DFT (PBEsol) run on Pd6ZnSi (I4/mmm) finished: calculated band gap Eg = 0.00 eV
TASK run on RuIr₃S₈ (R-3) finished: calculated band gap Eg = 0.00 eV
HSE06 hybrid DFT run on Ag₃CuIn₃ (10-11) surface (P6₃/mmc), 7.6 Å film finished: calculated band gap Eg = 0.00 eV
HSE12 run on Y₃RhIn₂Al₃ (10-10) surface (P-62m), 12.3 Å film finished: calculated band gap Eg = 0.00 eV
HSE06 hybrid DFT run on Ti4Fe3RuAl8 (P-43m) finished: calculated band gap Eg = 0.75 eV
r2SCAN+SOC run on LaRuGe (P4/nmm), (100) surface, 4.3 Å film finished: calculated band gap Eg = 0.00 eV
r2SCAN+SOC run on LaScP (I4/mmm), (100) surface, 4.2 Å film finished: calculated band gap Eg = 0.00 eV
r2SCAN meta-GGA run on Zr₆PdSe₂, (10-10) film, about 13 Å thick (on the ordered crystal's own axes), with Hf for the outermost Zr finished: calculated band gap Eg = 0.00 eV
r2SCAN meta-GGA run on YAuCuSi2 (I-4m2), (100) surface, 6.1 Å film finished: calculated band gap Eg = 0.00 eV
GW (G0W0@PBEsol) run on ordered Mg₀.₅Cd₀.₅Se₀.₅Te₀.₅ (11-20) surface (R3m), 6.6 Å film finished: calculated band gap Eg = 3.52 eV
DFT (PBEsol) run on ordered Ga₀.₄Al₀.₆As₀.₆Sb₀.₄ (I-4m2) finished: calculated band gap Eg = 0.71 eV
evGW0@r2SCAN run on ordered InTe₀.₅Se₀.₅ (P-3m1), sheet, 1 layer finished: calculated band gap Eg = 2.68 eV
vdW-DF-cx run on Mo2Se3Te (C2/m) finished: calculated band gap Eg = 0.73 eV [measured: Mo2Se3Te (alloy, P63/mmc): optical gap 1.42 eV (1 layer, photoluminescence peak)]
r2SCAN meta-GGA run on LaBi3, (100) film, about 9 Å thick ({110} on the underlying tetragonal axes), with Pb for the outermost Bi finished: calculated band gap Eg = 0.00 eV
PBEsol+DMFT run on half-Heusler ErNiSb (110) surface (F-43m), 4.4 Å film (remark: 4f levels left out) finished: calculated band gap Eg = 0.00 eV
HSE06 hybrid DFT run on NaRaIrH₆ (F-43m) finished: calculated band gap Eg = 4.53 eV
HSE06 hybrid DFT run on Sr₆Pt₂Au (11-20) surface (P-31m), 7.4 Å film finished: calculated band gap Eg = 0.00 eV
HSE06 hybrid DFT run on CrNbCN (11-20) surface (R3m), 6.1 Å film finished: calculated band gap Eg = 0.00 eV
DFT (PBEsol) run on Sc₂SnN (10-10) surface (P6₃/mmc), 14.1 Å film finished: calculated band gap Eg = 0.00 eV
WC run on YRh₂PdGa₄ (R-3m) finished: calculated band gap Eg = 0.00 eV
r2SCAN+rVV10 run on ordered Mg₀.₅Cd₀.₅S₀.₅Se₀.₅ (11-20) surface (P3m1), 10.4 Å film finished: calculated band gap Eg = 2.67 eV
HSE06 hybrid DFT run on MgPbF₆ (11-20) surface (R-3), 5.3 Å film finished: calculated band gap Eg = 4.43 eV
HSEsol run on VW₃Cr₄ (110) surface (P4/mmm), 6.3 Å film finished: calculated band gap Eg = 0.00 eV
WC run on ZrScCo₄Al₂ (P4/mmm) finished: calculated band gap Eg = 0.00 eV
HSE06@PBE run on InAl₅As₆ (Pm) finished: calculated band gap Eg = 1.96 eV
HSE06 hybrid DFT run on μ-phase Ta₇Ni₆ finished: calculated band gap Eg = 0.00 eV
DD-r2SCANH run on BaCdPCl (R3m) finished: calculated band gap Eg = 2.33 eV
HSE06 hybrid DFT run on Co2N (P-31m) finished: calculated band gap Eg = 0.00 eV
PBEsol+DMFT run on ordered TiCrAl₀.₅Ga₅.₅ (Fmm2) finished: calculated band gap Eg = 0.00 eV
HISS+SOC run on LiZrRhPb (F-43m), (110) surface, 11.5 Å film finished: calculated band gap Eg = 0.23 eV
r2SCAN+rVV10 run on La₂PbI₂ (P-3m1) finished: calculated band gap Eg = 0.40 eV
HISS run on SrY₄In₅ (110) surface (P4/mmm), 5.3 Å film finished: calculated band gap Eg = 0.00 eV